DFT results

Within GAM, Au2CuSn4 [C2/m] (at 0.5 GPa) is found to have a density of states within about 0.2 eV of the Fermi level of 0.339 states/eV per atom.
Within HISS, monoclinic C$_{10}$H$_{8}$As$_{3}$O$_{6}$V [C2] is found to have a mean electron mass of 0.91 m_e.
tetragonal lead zinc telluride (PbZnTe$_{2}$) [I-42d] was studied in DFT-r2SCAN, where its mean electron mass equals 0.43 m_e.
hexagonal Ti$_{4}$AlSiC$_{2}$ [P-6m2] was studied in PET-OMat-S (machine-learned potential) (remark: without LO-TO splitting), where its top optical phonon equals 636 cm-1.
cubic perovskite RbPbCl3 [Pm-3m] was studied in DFT-PBEsol, where its volume equals 35 Å³/atom.
C4H16Cl4FeN2 [P21/c] (at 1.5 GPa) was studied in rVV10, where its lowest optical phonon at the zone centre (negative if imaginary) equals 36.20 cm⁻¹.
Within HISS, triclinic bismuth thallium iron oxide (BiTl$_{2}$FeO$_{6}$) [P1] (spins parallel) is found to have a computed band gap of 1.9 eV.
Hf3TaCu4 [P4/mmm] was studied in DFT-PBEsol, where its volume equals 16 Å³/atom.
Within DFT-r2SCAN, Pd12AuSn3 [P4/mmm] (+2% uniaxial strain along [001]) is found to have a volume of 16 Å³/atom.
orthorhombic Mg$_{8}$SeTe$_{7}$ [Fmm2] (+0.75% biaxial strain in the (100) plane) was studied in DFT-PBEsol, where its mean electron mass equals 0.17 m_e.
Se3S [C2] (C2 order with 50% unlike pairs) was studied in rev-vdW-DF2, where its energy of formation equals 0.0 eV/atom.
Within BEEF-vdW, orthorhombic BaCu$_{2}$Se$_{2}$ (+3% biaxial strain in the (001) plane) is found to have an onset of strong absorption (10 per μm) of 1.813 eV, a reflectance at 589 nm of 32.26 %, a refractive index at 589 nm of 3.490, an extinction coefficient at 589 nm of 0.671, a refractive index at 193 nm of 1.609 and an extinction coefficient at 193 nm of 1.992.
tetragonal intermetallic Co$_{4}$AgTi$_{5}$ [P4/mmm] was studied in PET-OMat-S (machine-learned potential), where its shear modulus (Hill average) equals 39.48 GPa, its Young's modulus (Hill average) equals 108.2 GPa, its elastic constant C11 equals 177.2 GPa, its elastic constant C12 equals 107.3 GPa, its elastic constant C13 equals 126.4 GPa and its elastic constant C33 equals 174.3 GPa.
Within DFT-r2SCAN, ZrGe2 [P6222] is found to have a volume of 18 Å³/atom. Experiment gives ZrGe2 (Cmcm) a volume of 17.78 Å³/atom (diffraction).
Within DFT-PBEsol, rhombohedral intermetallic Hf$_{2}$MoMn$_{3}$ [R-3m] is found to have a bulk modulus of 198 GPa.
Within DFT-HSE06, rock-salt scandium antimonide [Fm-3m] is found to have a density of states within about 0.2 eV of the Fermi level of 0.118 states/eV per atom.
Within PET-OMAD-S (machine-learned potential), monoclinic Li2HgSnSSe3 [Cm] is found to have a shear modulus (Hill average) of 12.64 GPa, a Young's modulus (Hill average) of 33.79 GPa, a Poisson's ratio (Hill average) of 0.336, a longitudinal speed of sound in a polycrystal of 3.186 km/s, a transverse speed of sound in a polycrystal of 1.583 km/s and an elastic Debye temperature of 181.4 K.
cubic lead mercury sulfide (PbHg$_{3}$S$_{4}$) [P-43m] was studied in BLYP, where its hole mass (harmonic mean over directions) equals 1.532 m_e, its shear modulus (Hill average) equals 8.35 GPa, its Young's modulus (Hill average) equals 23.29 GPa, its elastic constant C11 equals 46.21 GPa and its elastic constant C12 equals 32.45 GPa.
orthorhombic TiSiGe [Fdd2] (+3% uniaxial strain along [100], other dimensions held) was studied in LAK, where its density of states within about 0.2 eV of the Fermi level equals 0.328 states/eV per atom.
Within HSE12s, cubic intermetallic MnAu$_{2}$Sn [Fm-3m] is found to have a computed band gap of 0.0 eV.
monoclinic palladium niobium telluride (PdNb$_{2}$Te$_{6}$) [C2/m] (-4.5% uniaxial strain along [010]) was studied in DFT-r2SCAN, where its density of states within about 0.2 eV of the Fermi level equals 0.207 states/eV per atom.
hexagonal tantalum copper silicide (TaCuSi) [P6$_{3}$/mmc] was studied in SevenNet-0 (machine-learned potential), where its lowest optical phonon at the zone centre (negative if imaginary) equals -39.71 cm⁻¹.
Within vdW-DF-cx, monoclinic intermetallic V$_{8}$CrRe [C2/m] is found to have a density of states within about 0.2 eV of the Fermi level of 1.274 states/eV per atom.
cubic Mg$_{6}$SnSiNF [F-43m] (-0.8% uniaxial strain along [111]) was studied in DFT-r2SCAN, where its lattice constant a equals 8.676 Å, its density equals 3.312 g/cm³, its mean distance to the nearest neighbour equals 2.296 Å, its shortest distance from Mg to its first shell of neighbours equals 2.085 Å, its longest distance from Mg to its first shell of neighbours equals 2.256 Å and its mean transverse strain equals 0.188 %.